Simulation summary

| formula | space group | system | method | computed VBM–CBM gap [eV] | lab value |
|---|---|---|---|---|---|
| rock-salt zirconium nitride | - | (001)-plane biaxial strain: -3% | RPBE | 0.00 | unstrained ZrN (Fm-3m): band gap = 0 eV (a metal, no gap) |
| ordered Mg0.5Zn0.5O | #160 | (0001)-plane biaxial strain: +3% | GW (G0W0 from PBE) | 3.08 | Mg0.5Zn0.5O (alloy): band gap = 4.5 eV (film, metastable solid solution) |
| Ga3SbN4 | #215 | same cell size and shape as Ga3AlN4 | RPBE | 0.00 | - |
| baddeleyite-type titanium dioxide | #14 | - | vdW-DF-C09 | 2.13 | TiO2 (anatase, I41/amd): band gap = 3.2 eV |
| Bi3SbTe6 | - | nanosheet, both in-plane lattice constants changed by +2% | HSE06@PBE | 1.11 | - |
| In2Sb2S3Te3 | #8 | - | HSE06@PBE | 0.91 | - |
| In2Si2O7 | C2/m | -1.2% uniaxial strain along [100] | PBE+D3 | 2.66 | - |
| ScSi2TaO8 | #119 | (110)-plane biaxial strain: +0.75% | r²SCANh | 5.00 | - |
| ordered SnS0.5Se0.5 | - | nanosheet, +3.2% in-plane uniaxial strain perpendicular to the shortest lattice vector, other dimensions fixed | DFT-PBEsol | 1.07 | - |
| Pb6O | #163 | (0001)-plane biaxial strain: -1% | PW91 | 0.00 | - |
| zinc metasilicate | #44 | uniaxial [010] strain of -3% | DFT-PBE | 2.54 | - |
| SnZrS4 | #10 | +2% [001] uniaxial strain, lateral dimensions fixed | hybrid DFT (HSE06) | 0.39 | - |
| PtNa2H6 | #225 | ε_biax = +3% in the (001) plane, all other strains zero | DFT-PBEsol | 3.41 | - |
| Al2SeS | - | sheet, +1.5% biaxial strain in its plane | hybrid DFT (HSE06) | 2.80 | - |
| CoIr | #166 | +2.4% [0001] uniaxial strain, lateral dimensions fixed | DFT-PBE | 0.00 | - |
| ordered In0.5Ga0.5Te | - | nanosheet | PBE0@PBE | 2.59 | - |
| Ga2LiNaSe4 | #20 | uniaxial [010] strain of +0.5% | B3LYP | 3.19 | - |
| PbWO4 | #52 | same cell size and shape as WSnO4 | DFT-PBEsol | 1.84 | unstrained PbWO4 (scheelite, I41/a): band gap = 3.9 eV |
| chalcopyrite silver gallium selenide | - | - | HSEsol | 1.25 | band gap = 1.83 eV (direct) |
| copper monotelluride | - | nanosheet, both in-plane lattice constants changed by +0.5% | DFT-PBE | 0.00 | - |
| NbTaLi2O6 | #146 | - | mBJ | 4.33 | - |
| AlGa2N3 | #44 | - | HSE06@PBE | 3.54 | AlGa2N3 (alloy, P63mc): band gap = 4.09 eV (film, photoluminescence peak) |
| Co7Mo3Ti3 | #160 | (11-20)-plane biaxial strain: +0.75% | DFT-PBE | 0.00 | - |
| PbMgO2 | #99 | - | HSE06@PBE | 2.86 | - |
| V2OTeI2 | #25 | - | r²SCAN+rVV10 | 0.00 | - |
| CdNi3Ge4Se8 | #6 | - | hybrid DFT (HSE06) | 0.00 | - |
| B2 NiAl | - | (111)-plane biaxial strain: +3% | DFT-PBEsol | 0.00 | unstrained NiAl (CsCl structure, Pm-3m): band gap = 0 eV (metallic, no gap) |
| TiGeO4 | #65 | pressurized to 7.5 GPa | GW (G0W0 from PBEsol) | 3.07 | - |
| niobium nitride | #186 | pressurized to 3 GPa | DFT-PBEsol | 0.00 | NbN (δ, cubic, Fm-3m) at ambient pressure: band gap = 0 eV (a metal, no gap) |
| K2MgSnO4 | F-43m | - | HSE06@PBE | 3.32 | - |
| TiMoRu6 | P-6m2 | - | LDA (VWN) | 0.00 | - |
| PbSiGe2 | #46 | Ima2 ordered phase | DFT-PBEsol | 0.00 | - |